- CsIO3 (space group R3m): mBJ theoretical smallest direct gap 3.960 eV; vs experiment: band gap = 4.2 eV (powder)
- UPbBa2O6 (space group Fm-3m): M08-HX theoretical smallest direct gap 5.564 eV
- C18H12Br4 (space group P-1), (001) biaxial strain, ε = +1.2%: M06-HF theoretical smallest direct gap 6.774 eV
- Mg2SnGeO6 (space group C2/m): HSE06 hybrid DFT theoretical smallest direct gap 4.279 eV
- La2MgSiSe6 (space group R-3): HSE06 hybrid DFT theoretical smallest direct gap 1.253 eV
- Sn4TeS7 (space group P3m1), (0001) biaxial strain, ε = +1.5%: GW (G0W0 from r²SCAN) theoretical smallest direct gap 1.787 eV
- Nb2O5 (space group P-1), at 16 gigapascals: rev-vdW-DF2 theoretical smallest direct gap 2.225 eV; vs experiment: Nb2O5 (orthorhombic T-phase, Pbam) at ambient pressure: band gap = 3.42 eV (powder, UV-vis spectroscopy)
- V2MgO2F8 (space group C2/m), (001) biaxial strain, ε = -2%: HSE06+D3 theoretical smallest direct gap 5.487 eV, energy relative to the unstrained cell 3.661 meV/atom, mean in-plane stress, positive in tension -1.759 GPa